r2SCAN predicts that RbPO3 (P2_1/c) has a volume per atom of 16.6 A^3/atom. As measured, it has a volume of 16.50 Å³/atom (diffraction).
r2SCAN predicts that Sc2S (R-3m) has a volume per atom of 20.6 A^3/atom.
r2SCAN gives GaAgLi2 (F-43m) a volume per atom of 15.2 A^3/atom.
r2SCAN gives AlWB (Cmcm) a volume per atom of 11.5 A^3/atom.
r2SCAN gives CdRb2GeTe4 (I-42m) a volume per atom of 36.2 A^3/atom.
r2SCAN+rVV10 gives ZnCd2Hg2Se5 (C2) a volume per atom of 27.3 A^3/atom.
r2SCAN predicts that Sc6GeS5 (C2/m) has a volume per atom of 18.3 A^3/atom.
r2SCAN predicts that Mn6Co6Ga3Ge (R-3m) has a volume per atom of 12.1 A^3/atom.
r2SCAN+U+rVV10 gives rhombohedral BiFeO3 (R3c) a volume per atom of 12.3 A^3/atom. As measured, it has a volume of 12.48 Å³/atom (diffraction).
r2SCAN gives Al16Co3Sc4 (P4/mmm) a volume per atom of 15.7 A^3/atom.
r2SCAN gives MgSnO3 (Pbca) a volume per atom of 12.9 A^3/atom.
r2SCAN predicts that GaMg2AgTe4 (I-42m) has a volume per atom of 32.2 A^3/atom.
r2SCAN predicts that Al2CaO4 (Cmcm) has a volume per atom of 9.5 A^3/atom. In experiments on Al2CaO4 (P21/c), the volume is 12.73 Å³/atom (diffraction).
r2SCAN+rVV10 predicts that SrTe3O8 (P4_2/m) has a volume per atom of 13.1 A^3/atom. Experimentally, it has a volume of 13.15 Å³/atom (295 K, diffraction).
HSE06 predicts that Y2SiTe (R-3m) has a volume per atom of 27.3 A^3/atom.
r2SCAN predicts that Cu3SrAs2 (C2/m) has a volume per atom of 17.9 A^3/atom.
r2SCAN predicts that Y4BTe3 (Cmmm) has a volume per atom of 27.2 A^3/atom.
r2SCAN gives delafossite AgLuO2 a volume per atom of 15.6 A^3/atom.
r2SCAN gives In2AgAsTe2 (I-4m2) a volume per atom of 32.1 A^3/atom.
r2SCAN+U predicts that Fe7Li5O12 (C2) has a volume per atom of 9.1 A^3/atom.
HSEsol predicts that SnCs2P2 (Ibam) has a volume per atom of 36.1 A^3/atom.
r2SCAN gives CeNi2Al (P63/mmc) a volume per atom of 16.7 A^3/atom.
r2SCAN predicts that Ga5PdPa (P4/mmm) has a volume per atom of 18.4 A^3/atom.
r2SCAN+rVV10 predicts that VZn2BiO6 (Pnma) has a volume per atom of 12.9 A^3/atom.
r2SCANh gives CdInAlSe4 (I-4) a volume per atom of 27.9 A^3/atom.
r2SCAN+U predicts that NbCo3Li2O8 (P6_3mc) has a volume per atom of 9.3 A^3/atom.
r2SCAN+rVV10 predicts that La3Sb2O (Pnma) has a volume per atom of 29.5 A^3/atom.
r2SCAN gives Ni7Sr3N4 (Immm) a volume per atom of 15.8 A^3/atom.
optB86b-vdW predicts that GeSb4S4 (P-3m1) has a volume per atom of 24.9 A^3/atom.
r2SCAN predicts that GaBe2AgSe4 (I-42m) has a volume per atom of 20.8 A^3/atom.
r2SCAN+rVV10 predicts that Sn3SrTe4 (Pm-3m) has a volume per atom of 33.2 A^3/atom.
r2SCAN gives InY4N3 (P6_3/mmc) a volume per atom of 17.9 A^3/atom.